crystal; symmetry; case; functional; result; measured
TaSiC2; R3m; -2.4% uniaxial strain along [1-100]; DFT-r2SCAN; "lattice parameter a 3.151 Å; lattice parameter c 16.67 Å; mass density 7.981 g/cm³; mean nearest-neighbour distance 1.944 Å; shortest Ta nearest-neighbour distance 2.037 Å; longest Ta bond length in the first coordination shell 2.179 Å"; -
NbSi; Cmmm; -; DFT-r2SCAN; "lattice parameter a 3.559 Å; unit-cell edge length b 4.683 Å; lattice parameter c 3.765 Å; mass density 6.403 g/cm³; mean nearest-neighbour distance 2.590 Å"; -
ZnGeO2; Cmc2_1; under 4.5 GPa; rev-vdW-DF2; "lattice parameter a 4.244 Å; unit-cell edge length b 4.651 Å; lattice parameter c 9.226 Å; mass density 6.200 g/cm³; mean nearest-neighbour distance 1.906 Å; shortest Ge nearest-neighbour distance 1.855 Å"; -
CuIn2; I4/mmm; -; PBE+D3(BJ); "lattice parameter a 3.092 Å; lattice parameter c 12.48 Å; mass density 8.162 g/cm³; mean nearest-neighbour distance 2.835 Å"; -
AlPS4; I222; +2.4% biaxial strain in the (001) plane; r2SCAN+D3(BJ); "lattice parameter a 5.745 Å; unit-cell edge length b 5.768 Å; lattice parameter c 8.908 Å; mass density 2.095 g/cm³; mean nearest-neighbour distance 2.090 Å; shortest S nearest-neighbour distance 2.055 Å"; -
L12 Fe3Pd; Pm-3m; spin-restricted; DFT-PBEsol; "lattice parameter a 3.536 Å; mass density 10.29 g/cm³; mean nearest-neighbour distance 2.500 Å"; Fe3Pd (Pm-3m): a = 3.818 Å (diffraction)
Rb4CoAuC4; P-3m1; -; DFT-PBE; "lattice parameter a 5.536 Å; lattice parameter c 10.21 Å; mass density 3.959 g/cm³; mean nearest-neighbour distance 2.185 Å"; -
AgCrWS4; P2/m; -; DFT-PBE; "lattice parameter a 5.696 Å; unit-cell edge length b 3.326 Å; lattice parameter c 7.648 Å; mass density 5.463 g/cm³; mean nearest-neighbour distance 2.380 Å; lattice parameter β (conventional cell) 98.16 deg"; -
HgCd7S6Te2; P3m1; biaxial ε∥ = +1%, (0001) plane; DFT-PBEsol; "lattice parameter a 4.280 Å; lattice parameter c 27.59 Å; mass density 5.444 g/cm³; mean nearest-neighbour distance 2.566 Å; shortest Cd nearest-neighbour distance 2.511 Å; longest Cd bond length in the first coordination shell 2.827 Å"; -
Hf2ZrTiO8; P-4m2; -; DFT-PBE; "lattice parameter a 3.556 Å; lattice parameter c 10.48 Å; mass density 7.820 g/cm³; mean nearest-neighbour distance 2.028 Å"; -
AlB2N3; C2/m; under 1 GPa; r2SCAN+rVV10; "lattice parameter a 13.43 Å; unit-cell edge length b 2.657 Å; lattice parameter c 8.007 Å; mass density 2.502 g/cm³; mean nearest-neighbour distance 1.485 Å; shortest B nearest-neighbour distance 1.408 Å"; -
Re2FeCu; Pmm2; -1.2% uniaxial strain along [001]; DFT-PBE; "lattice parameter a 2.686 Å; unit-cell edge length b 4.288 Å; lattice parameter c 4.626 Å; mass density 15.33 g/cm³; mean nearest-neighbour distance 2.628 Å; shortest Cu nearest-neighbour distance 2.637 Å"; -